Calculations on V2Nb2S5Se3 in Pm (spins alternating (001) planes) with rev-vdW-DF2 yield a density of states within about 0.4 eV of the Fermi level of 0.598 states/eV per atom, a spin polarisation near the Fermi level of 2.39 %, a largest spin moment on one atom of 0.801 μB and an energy relative to the ferromagnetic start of 0.13 meV per V atom. Calculations on ScAl4N5 in Immm (-3.6% biaxial strain in the (001) plane, other dimensions held) with HSE yield a reflectance at 589 nm of 15.81 %, a refractive index at 589 nm of 2.320, an extinction coefficient at 589 nm of 0.000, a refractive index at 193 nm of 2.688 and an extinction coefficient at 193 nm of 0.587. Experimentally, Al0.8Sc0.2N (wurtzite, P63mc) has a refractive index of 2.124 (film, at 1550 nm, in the basal plane, prism coupling). Calculations on Ti3TaCd2C2 in P3m1 (on the lattice of Ti3TaIn2C2) with r²SCAN yield a density of states within about 0.2 eV of the Fermi level of 0.555 states/eV per atom, a shear modulus (Hill average) of 81.96 GPa, a Young's modulus (Hill average) of 204.6 GPa, an elastic constant C11 of 280.0 GPa, an elastic constant C12 of 69.13 GPa and an elastic constant C13 of 70.40 GPa. Calculations on CuAuSn in I4/mmm with r²SCAN yield a density of states within about 0.2 eV of the Fermi level of 0.284 states/eV per atom. With DFT-LDA, we obtain for cubic TaCo2 in Fd-3m (treated as non-magnetic) a density of states within about 0.2 eV of the Fermi level of 1.537 states/eV per atom. Calculations on monoclinic Cd5HgS3TeSe2 in Cm (biaxially strained by -0.8% in the (001) plane) with GW (G0W0@r2SCAN) yield a theoretical smallest direct gap of 1.095 eV. With GAM, we obtain for orthorhombic Zr2MnIr2ZnAl2 in Fmm2 a density of states within about 0.4 eV of the Fermi level of 0.621 states/eV per atom. With MS1, we obtain for orthorhombic Be2Ag4SiGeTe8 in Amm2 a formation energy of -0.12 eV per atom. Calculations on Nb2Ru3Co in R-3m with MACE-MPA-0 (machine-learned potential) yield a formation energy of -0.09 eV per atom. With GGA-PBEsol, we obtain for trigonal Cs2NaMnH6 in P-3m1 (biaxially strained by +1.5% in the (0001) plane) a largest spin moment on one atom of 2.074 μB, an energy relative to the unstrained cell of 0.614 meV/atom and a mean in-plane stress, positive in tension of 0.484 GPa. With HSE, we obtain for monoclinic Hg3Zn3Se4Te2 in Cm (biaxially strained by +1.6% in the (100) plane) a longest distance from Te to its first shell of neighbours of 2.809 Å and a strain normal to the (100) plane of -1.633 %. Calculations on tetragonal Sr2HfNbO6 in P4/mmm with MACE-MPA-0 (machine-learned potential) yield a shear modulus (Hill average) of 82.74 GPa, a Young's modulus (Hill average) of 212.1 GPa, an elastic constant C11 of 330.6 GPa, an elastic constant C12 of 74.88 GPa, an elastic constant C13 of 82.28 GPa and an elastic constant C33 of 318.2 GPa.